Computed values

GFN1-xTB (tight binding) gives a Sb_Nb center in hexagonal NbWS4 (P-6m2, no. 187) (1 out of 4) a N(E) within ~0.4 eV of E_F of 0.364 states/eV per atom.

rVV10 predicts that hexagonal SnSSe (P-6m2, no. 187) (remark: doubtful) has a N(E) within ~0.4 eV of E_F of 0.458 states/eV per atom.

PET-OMAD-S (machine-learned potential) gives BiSeBr (Pnma) a formation energy of -0.6 eV atom⁻¹.

DFT-LDA gives the (100) surface of Sc3Ga2N5 (C2/m) (7.0 Å film) an average distance from each atom to its closest neighbor of 2.016 Å, an extent of the slab's atomic coordinates along the surface normal of 6.218 Å and a shortest interatomic distance d_min of 1.917 Å.

DFT-LDA predicts that the zinc-blende tantalum carbide(110) surface (t_film = 6.8 Å) has an electron affinity of 4.4 eV.

SevenNet-0 (machine-learned potential) gives tetragonal ScTiN2 (P4/mmm, no. 123) a maximum phonon frequency at Γ (simulation cell) of 523.9 cm⁻¹ and a ΔE_mix vs. Fm-3m ScN and Fm-3m TiN of 24.86 meV/atom.

GGA-PBEsol gives a Sn_Ge center in orthorhombic MgCoGeO4 (Imma, no. 74) (1 out of 4) a unit-cell parameter a of 5.964 Å, a lattice parameter b of 5.910 Å, a c-axis length of 8.390 Å, a mean dopant-site bond length (CN = 6) of 2.072 Å and a relative variation of the volume per atom of 2.799 %.

r²SCAN+D3(BJ)-ATM predicts that a neutral Cl vacancy in VOCl (Pmmn) (under +1.5% of biaxial strain in the (001) plane, 24-atom cell) has a cell spin magnetic moment of 17 μ_B and a largest atomic spin magnetic moment of 1.753 μ_B.

GGA-PBEsol gives the (11-20) surface of NiAs-type ZrTe (P63/mmc) (5.6 Å film) a N(E) within ~0.4 eV of E_F of 0.770 states/eV per atom.

r²SCAN predicts that the (001) surface of alpha-cristobalite SiO2 (P41212) (5.3 Å film) (remark: doubtful: it includes the strain energy of another functional's geometry) has a surface energy γ of 2.2 J/m2. In experiments on SiO2 (phase not stated), the mean surface energy is 0.307 J/m² (silica).

PET-OMAD-S (machine-learned potential) gives the trigonal Ti3Ta3Ru4Cu2(10-10) surface (P-3m1, no. 164) (t_film = 7.6 Å) a surface energy γ of 2.3 J/m2.

HSE06@PBE gives a sheet of CdCl2 (R-3m) (4 layers) an electron affinity of 4.0 eV.

GGA-PBE predicts that zircon-type calcium chromate has a formation energy of -2.4 eV atom⁻¹. In experiments on it, the formation enthalpy is -1379 kJ/mol (298.15 K).

r²SCAN gives the monoclinic Sc4AlN5(100) surface (C2/m, no. 12) (t_film = 13.5 Å) a surface energy γ of 3.7 J/m2.

HSE06@PBE gives a two-dimensional (2D) nanosheet of delta-gallium selenide (P63mc, no. 186) (1L nanosheet) a theoretical smallest direct gap of 2.998 eV. When GaSe (P63mc) is measured, the band gap is 3.5 eV (film, 1 layer, 77 K, scanning tunnelling spectroscopy).

GGA-PBEsol gives a (100)-oriented film of K5Ba2Sb3 (thickness ≈ 9 Å, indices referred to the ordered cell) an E_vac − E_F of 2.5 eV.

GGA-PBEsol gives orthorhombic Cd4SeS2Te (Pmm2, no. 25) a conduction-band effective mass of 0.07 m₀.

PBE+D3(BJ) gives the wurtzite cadmium telluride(10-10) surface (P63mc, no. 186) (t_film = 4.0 Å) an electron affinity of 3.5 eV. As measured, CdTe (cubic, F-43m) has an electron affinity of 4.28 eV.

DFT-LDA gives the trigonal Pb3S2Se(11-20) surface (P-3m1, no. 164) (t_film = 4.2 Å) an ionization energy of 5.0 eV.

MACE-MPA-0 (machine-learned potential) predicts that trigonal CdAl2HfO6 (P-3m1, no. 164) has a c44 of 78.17 GPa.

PET-OMat-S (machine-learned potential) predicts that a two-dimensional (2D) nanosheet of monoclinic Ge2SSe (P21/m, no. 11) (1L nanosheet) (remark: doubtful: it includes the strain energy of another functional's geometry) has a formation energy of -0.2 eV atom⁻¹.

PET-OMAD-S (machine-learned potential) gives monoclinic Ge4SnSiN8 (Pm, no. 6) a bulk modulus B of 143 GPa.

r²SCAN predicts that the CaBe2Ge2-type ThNi2P2(100) surface (t_film = 10.2 Å) has an E_vac − E_F of 4.0 eV.

MACE-MPA-0 (machine-learned potential) gives orthorhombic FeNiB (Fmmm, no. 69) an average volume per atom of 9 A^3/atom.